Compound; Symmetry; System; Functional; Remark; Result; observed
GeI2LaSc; -; 2D sheet, in the LaYGeI2 lattice; PBE; -; hole mass (harmonic mean over directions) 0.443 m_e; -
SrAu2 intermetallic; P6/mmm, no. 191; -; r2SCAN; -; "density of states within about 0.2 eV of the Fermi level 0.301 states/eV per atom; mean Fermi velocity 8.483 10⁵ m/s"; -
nickel lead carbide (Ni21Pb2C6); Fm-3m, no. 225; -; PBE; -; net magnetic moment 0.00 μB/atom; -
Pb4SSeTe2; R3m, no. 160; +1% (0001) biaxial strain; HSE06; doubtful: the step to a band edge, which was taken from another method's bands, may not hold here; calculated smallest direct gap 0.810 eV; -
magnesium zinc oxide (MgZn7O8); Amm2, no. 38; -; AM05; -; mean electron effective mass 0.18 m_e; -
AlN; F-43m; +0.75% biaxial strain in the (111) plane; GW (G₀W₀@PBEsol); -; calculated band gap 4.68 eV; unstrained AlN (zinc blende, F-43m): band gap 5.34 eV (indirect)
HfZrO4; P-4m2; +1% uniaxial strain along [001]; WC; -; hole mass (harmonic mean over directions) 1.269 m_e; -
AsCuS2; P3m1, no. 156; -; PBEsol; without LO-TO splitting; highest zone-center phonon frequency 349 cm-1; -
Bi2GeSe2Te2; R3m, no. 160; -; rVV10; without LO-TO splitting; highest zone-center phonon frequency 178 cm-1; -
copper indium gallium oxide (Cu2InGaO4); P-3m1, no. 164; under uniaxial strain of -2% in the [0001] direction; MACE-MPA-0 (machine-learned potential); -; volume 12.9 Å³/atom; -
indium gallium aluminum antimonide (InGa2AlSb4); Pm, no. 6; -; PET-OMAD-S (machine-learned potential); without LO-TO splitting; highest zone-center phonon frequency 305 cm-1; -
strontium scandium niobium oxide (Sr2ScNbO6); P4/mmm, no. 123; -; MACE-MPA-0+D3(BJ) (machine-learned potential); -; formation energy -3.26 eV/atom; -
hcp hafnium; P6_3/mmc, no. 194; -; r2SCAN; -; lowest optical phonon at the zone centre (negative if imaginary) 88.58 cm⁻¹; -
AsCdPSn; R3m, no. 160; -; PBE+D3(BJ); doubtful: it includes the strain energy of another functional's geometry; formation energy -0.04 eV/atom; -
delta′-NbN; P63/mmc; at 20 GPa; PBE; -; change in volume -5.446 %; -
Hf2TiS6; C2/m; -; MS2; -; calculated band gap 0.63 eV; -
cadmium zinc telluride (Cd3ZnTe4); Pm, no. 6; -; PET-MAD-S 1.6 (machine-learned potential); -; lowest optical phonon at the zone centre (negative if imaginary) 25.03 cm⁻¹; -
silicon carbide (SiC); R-3m, no. 166; -; PBE; -; calculated smallest direct gap 1.829 eV; SiC (cubic, F-43m): smallest direct gap 6.0 eV (300 K)
barium strontium chromium oxide (BaSrCr2O6); Fm-3m, no. 225; +3% (001) biaxial strain; r2SCAN; -; net magnetic moment 0.00 μB/atom; -
Cu2AuSn; Fm-3m; -; r2SCAN; doubtful; "mean distance to the nearest neighbour 2.734 Å; lattice constant a 6.314 Å; mean distance from the Au site to its 8 nearest neighbours 2.734 Å"; -
copper indium tin oxide (CuIn2SnO6); P-6m2, no. 187; -; PBEsol; -; net magnetic moment 0.10 μB/atom; -
Al2AsGaSb2; Pm, no. 6; -; HSE06@PBE; -; calculated smallest direct gap 1.048 eV; -
lead mercury telluride (PbHgTe2); R-3m, no. 166; -; PBEsol; -; "density of states within about 0.2 eV of the Fermi level 0.355 states/eV per atom; mean Fermi velocity 7.054 10⁵ m/s"; -
hcp palladium; -; -2% (10-10) biaxial strain; r2SCAN; -; volume 14.9 Å³/atom; unstrained Pd (Fm-3m): volume 14.71 Å³/atom (diffraction)